First-principles data

- InGaS<sub>3</sub> in P6<sub>1</sub>, hexagonal: HSE computed min. direct gap 3.21 eV [measured: band gap = 2.73 eV (imaging spectroscopic ellipsometry)]
- Sc<sub>2</sub>GeSe in P4/mmm, tetragonal: r2SCAN+rVV10 magnetization M 0.00 μ_B/atom